wurtzite copper(I) hydride was studied in PBEsol, where its bulk elastic modulus equals 127 GPa. As measured, CuH (P63mc) has a bulk modulus of 72.5 GPa (298 K, DAC XRD compression). tetragonal BaCaHf2O6 (No. 99) (33% unlike-species pairs, P4mm ordering) was studied in LDA, where its theoretical density equals 7.670 g/cm³, its mean nearest-neighbour distance equals 2.135 Å, its a equals 4.064 Å and its unit-cell parameter c equals 8.262 Å. Within PET-OMat-S (machine-learned potential), 2H-GaCuO2 is found to have a volume per atom of 11.4 Å³ per atom. In the lab, GaCuO2 (R-3m) shows a volume of 11.32 Å³/atom (diffraction). tetragonal La2PbS4 (No. 122) (+3% axial strain along [110] at fixed cross-section) was studied in PBE, where its theoretical minimum direct band gap equals 2.296 eV. Within PBEsol, NiGeSTe (R3m) is found to have a density of electronic states g(E) within roughly 0.2 eV on either side of the Fermi level of 0.621 states/eV per atom and a Fermi velocity averaged over the Fermi surface of 6.516 10⁵ m/s. Within r2SCAN, In3GaN4 (Pm-3m) is found to have a G_VRH of 112.2 GPa, a Young's modulus E in the Hill approximation of 282.4 GPa, a stiffness matrix element C11 of 299.2 GPa, a stiffness matrix element C12 of 142.2 GPa, a stiffness matrix element C44 of 142.7 GPa and a Voigt-Reuss-Hill Poisson ratio ν_VRH of 0.258. Within SevenNet-0 (machine-learned potential), hexagonal titanium diboride (-3% (11-20) biaxial strain, out-of-plane dimension fixed) is found to have a strain energy per atom of 29.61 meV per atom and an avg. in-plane stress (+ = tension) of -19.50 GPa. rhombohedral BiSbSeTe2 (No. 160) (+2.4% axial strain along [0001] at fixed cross-section) was studied in HSE06@PBE, where its theoretical energy band gap equals 0.20 eV. rhombohedral ScInAl2O6 (No. 146) (-3% uniaxial deformation along [0001]) was studied in PBE, where its a equals 5.182 Å, its unit-cell parameter c equals 13.03 Å, its theoretical density equals 5.092 g/cm³, its mean nearest-neighbour distance equals 1.936 Å, its shortest Al–neighbor distance in the first coordination shell equals 1.890 Å and its maximum first-shell Al–neighbour separation r_max equals 1.987 Å. In3BP2As2 (R3m) was studied in PET-OMAD-S (machine-learned potential), where its E_f equals 0.04 eV per atom. A sheet of CrFeBr6 (+1.6% biaxial strain in its plane) was studied in rSCAN (remark: not the ground state), where its valence band maximum below the vacuum level equals 7.11 eV. spinel MgV2O4 (No. 227) was studied in PBE+U (remark: not the ground state), where its total magnetic moment per atom equals 0.57 μB per atom. Within PBEsol, trigonal In2AlN3 (No. 156) is found to have an a of 3.388 Å, a unit-cell parameter c of 16.56 Å, a theoretical density of 6.024 g/cm³ and a mean nearest-neighbour distance of 2.024 Å. Within PBEsol, tetragonal CdPbS2 (No. 123) is found to have a volume per atom of 20.7 Å³ per atom. tetragonal MnNi3Al2 (No. 139) (56% unlike-species pairs, I4/mmm ordering) was studied in LAK, where its theoretical energy band gap equals 0.00 eV. Within PBE, ScInGa2O6 (P-3m1) is found to have a theoretical minimum direct band gap of 2.393 eV. trigonal Sn2SSe3 (No. 164) ((0001) in-plane biaxial strain of -1.5%) was studied in MACE-MPA-0+D3(BJ) (machine-learned potential), where its strain energy per atom equals 4.657 meV per atom and its avg. in-plane stress (+ = tension) equals -2.066 GPa. Within HSE06, an atomically thin sheet of InAlO3 (at the lattice parameters of GaAlO3) (remark: doubtful) is found to have a valence band maximum below the vacuum level of 9.66 eV. cubic lanthanum aluminum oxide (No. 221) (-4.5% uniaxial deformation along [111]) was studied in LDA, where its strain energy per atom equals 29.63 meV per atom and its uniaxial stress (tension positive) equals -20.32 GPa. Within PBE, trigonal YSc2N3 (No. 164) (-2% uniaxial deformation along [0001]) is found to have a strain energy per atom of 5.583 meV per atom and a uniaxial stress (tension positive) of -6.925 GPa. Within optB88-vdW, TiAs (Fm-3m) (-1.5% biaxial strain in the (001) plane) is found to have a volume per atom of 17.2 Å³ per atom. monoclinic Ga8P5As3 (No. 6) ((100) in-plane biaxial strain of +1.5%) was studied in LDA, where its theoretical minimum direct band gap equals 0.569 eV. Within PET-OMat-S (machine-learned potential), MnB2 (P6/mmm) (remark: not the ground state) is found to have an E_f of -0.28 eV per atom. Measurements on it find a formation enthalpy of -94.2 kJ/mol (298 K). rocksalt yttrium monoarsenide (No. 225) (at 4.5 GPa) was studied in r2SCAN (remark: without LO-TO splitting), where its highest phonon wavenumber at q = 0 (without LO–TO splitting) equals 196 cm^-1. Within PBEsol+SOC, orthorhombic ZrTiSi2 (No. 26) ((001) in-plane biaxial strain of +2.4%) is found to have a density of electronic states g(E) within roughly 0.2 eV on either side of the Fermi level of 0.305 states/eV per atom. Within PET-MAD-S 1.6 (machine-learned potential), orthorhombic Sr2HfTiO6 (No. 38) (+3.6% shear deformation between [001] and [100]) is found to have a strain energy per atom of 4.353 meV per atom and a shearing stress of 2.942 GPa. Mg2SnSiO6 (R3) (+0.75% biaxial strain in the (10-10) plane) was studied in PBE, where its theoretical energy band gap equals 3.32 eV. orthorhombic SnSi3O8 (No. 65) (at the lattice parameters of SnGe3O8) was studied in HSE06@PBE, where its theoretical energy band gap equals 3.26 eV. Within MACE-MPA-0 (machine-learned potential), rhombohedral AuInSeTe (No. 160) (+1.6% uniaxial deformation along [0001]) is found to have a volume per atom of 33.4 Å³ per atom. trigonal SnSi5C6 (No. 156) (at 4.5 GPa) was studied in PET-OMat-S (machine-learned potential), where its lowest optical phonon frequency at Γ (imaginary shown as negative) equals 86.86 cm^-1. Within MACE-MPA-0 (machine-learned potential), rhombohedral EuMnO2 (No. 166) ((0001) in-plane biaxial strain of -1%) (remark: not the ground state) is found to have a strain energy per atom of 1.665 meV per atom and an avg. in-plane stress (+ = tension) of -1.913 GPa. Within HSE06, trigonal HgZnS2 (No. 156) is found to have a theoretical energy band gap of 1.37 eV.